pyrochlore yttrium dititanate by RPBE → theoretical smallest direct gap 2.80 eV
La3CuO2S3 (Pnma, orthorhombic) by r2SCAN+rVV10 → unit cell dimension a 14.017 Å, unit-cell edge length b 3.923 Å, cell parameter along the c axis 12.487 Å; vs experiment: a = 14.032, b = 3.934, c = 12.521 Å (diffraction, on the paper's own axes)